At the DFT-PBEsol level, a two-dimensional (2D) nanosheet of Bi$_6$SSe$_4$Te$_4$ shows a theoretical smallest direct gap of 1.139 eV.
At the GW (G0W0@PBE) level, trigonal Ga$_2$AlP$_2$As [P3m1] (-1% uniaxial strain along [1-100]) shows a theoretical smallest direct gap of 2.341 eV.
At the DFT-PBEsol level, Al2O3 [R3m] shows a mean electron effective mass of 0.36 m_e.
At the rev-vdW-DF2 level, trigonal ordered MoS$_{0.5}$Te$_{1.5}$ [P-3m1] (-2.25% biaxial strain in the (0001) plane, other dimensions held) shows a mean distance to the nearest neighbour of 2.618 Å, a shortest distance from Mo to its first shell of neighbours of 2.438 Å and a longest distance from Mo to its first shell of neighbours of 2.719 Å.
At the vdW-DF2 level, ZrSi2 [Cmcm] shows a volume of 18 Å³/atom. As measured, it has a volume of 16.79 Å³/atom (diffraction).
According to SevenNet-0 (machine-learned potential), tetragonal ScCuFe$_2$S$_4$ [P4/mmm] (remark: without LO-TO splitting) has a highest zone-center phonon frequency of 377 cm-1.
According to DFT-PBEsol, a two-dimensional (2D) nanosheet of ordered GeS$_{1.5}$Se$_{0.5}$ (on the lattice of Sn2S3Se) (remark: doubtful) has an ionization energy of 6.6 eV.
At the rVV10 level, Al2B4N5As [Cm] shows a density of 2.590 g/cm³, a mean distance to the nearest neighbour of 1.568 Å, a lattice constant a of 14.61 Å, a lattice constant b of 2.617 Å, a lattice constant c of 8.749 Å and a β of the conventional cell of 111.9 °.
At the DFT-PBEsol level, cubic copper niobium selenide [P-43m] (on the lattice of Cu3NbS4) shows a lowest optical phonon at the zone centre (negative if imaginary) of 72.34 cm⁻¹, a mean electronic relative permittivity of 8.997, a long-wavelength refractive index (mean over directions) of 2.999 and a birefringence (extraordinary less ordinary index) of 0.000.
According to DFT-r2SCAN, orthorhombic W$_2$MoN$_3$ [Imm2] (+2.4% biaxial strain in the (001) plane, other dimensions held) has a density of states within about 0.4 eV of the Fermi level of 0.564 states/eV per atom, an energy relative to the unstrained cell of 31.63 meV/atom and a mean in-plane stress, positive in tension of 19.72 GPa.
According to RPBE, trigonal Sr$_2$TiMnTe$_6$ [P-3m1] has a density of states within about 0.2 eV of the Fermi level of 0.571 states/eV per atom, a spin polarisation near the Fermi level of 14.88 % and a largest spin moment on one atom of 3.092 μB.
According to DFT-PBEsol, Lu₂GaScSe₆ [P-6m2, No. 187] has a volume of 26 Å³/atom.
According to DFT-PBEsol, hexagonal Hf$_2$Mo$_2$CN$_3$ [P-6m2] has a formation energy of -0.9 eV/atom.
At the SevenNet-l3i5 (machine-learned potential) level, monoclinic PtNi$_3$Ge$_2$Si$_2$ [Pm] (remark: without LO-TO splitting) shows a highest zone-center phonon frequency of 373 cm-1.
At the DFT-PBEsol level, monoclinic dicopper tin trisulfide (+2% biaxial strain in the (001) plane) shows a volume of 20 Å³/atom. In the lab, unstrained Cu2SnS3 (Cc) shows a volume of 20.06 Å³/atom (293 K, diffraction).
At the DFT-PBE level, a two-dimensional (2D) nanosheet of ordered WSe$_{1.5}$S$_{0.5}$ (+2% biaxial strain in its plane) shows a theoretical smallest direct gap of 1.366 eV.
According to MACE-MPA-0 (machine-learned potential), rhombohedral PdGeO$_2$ [R-3m] (-1.2% biaxial strain in the (0001) plane) has an energy relative to the unstrained cell of 1.696 meV/atom and a mean in-plane stress, positive in tension of -1.842 GPa.
At the DFT-HSE06 level, CdMnSe2 [I41/amd] shows a theoretical smallest direct gap of 0.594 eV and a largest spin moment on one atom of 4.511 μB.
At the DFT-PBEsol level, BaAlGe [P-6m2] (+2.25% biaxial strain in the (0001) plane) shows a lowest optical phonon at the zone centre (negative if imaginary) of 48.73 cm⁻¹.
According to DFT-r2SCAN, monoclinic ordered Sc$_{0.6}$In$_{0.2}$Al$_{0.2}$N [Cm] (+2.4% biaxial strain in the (100) plane) has a volume of 12 Å³/atom.
At the SCAN level, rhombohedral SnSb$_2$Se$_2$Te$_2$ [R-3m] (remark: doubtful: it includes the strain energy of another functional's geometry) shows a formation energy of -0.1 eV/atom.
According to PW91, cubic manganese gallium nitride [Pm-3m] has a net magnetic moment of 0.6 μB/atom.
At the SevenNet-l3i5 (machine-learned potential) level, orthorhombic perovskite cadmium titanate [Pnma] shows an energy relative to the Imma structure of -5.84 meV/atom.
According to DFT-PBE, cubic manganese telluride [Fm-3m] (no spin) has a theoretical band gap of 0.0 eV. As measured, MnTe (P63/mmc) has a band gap of 1.3 eV (approximate).
According to PET-OMat-S (machine-learned potential), cubic CoCuNiSn [F-43m] has a formation energy of 0.1 eV/atom.
According to DFT-r2SCAN, Hf3NbO8 [Pm-3m] (+3% biaxial strain in the (001) plane, other dimensions held) (remark: doubtful: the average over energy may be far from the value at the Fermi level itself, and can even change the other way) has a density of states within about 0.4 eV of the Fermi level of 0.338 states/eV per atom.
At the SCAN level, rhombohedral LaBiFe$_2$O$_6$ [R32] (at 5 GPa) shows a density of states within about 0.2 eV of the Fermi level of 0.336 states/eV per atom, a spin polarisation near the Fermi level of -46.19 % and a largest spin moment on one atom of 3.523 μB.
At the MACE-MPA-0 (machine-learned potential) level, monoclinic Pd$_3$NiGe$_2$Si$_2$ [Pm] (+0.75% uniaxial strain along [100]) shows a volume of 15 Å³/atom.
At the DFT-HSE06 level, tetragonal cesium tetrachloropalladate(II) [P4/mmm] (on the lattice of Tl2PdCl4) shows a theoretical band gap of 3.1 eV.
At the DFT-PBEsol level, monoclinic Zr$_4$Nb$_2$CN$_5$ [Pm] (+2% biaxial strain in the (100) plane) shows a volume of 12 Å³/atom.
At the DFT-PBEsol level, hexagonal TaMo$_2$B$_6$ [P6/mmm] shows a density of states within about 0.2 eV of the Fermi level of 0.482 states/eV per atom.
According to DFT-PBE, orthorhombic Na$_5$LiS$_6$ [Amm2] (-1.5% biaxial strain in the (001) plane) has a longest distance from Li to its first shell of neighbours of 2.810 Å and a strain normal to the (001) plane of 0.914 %.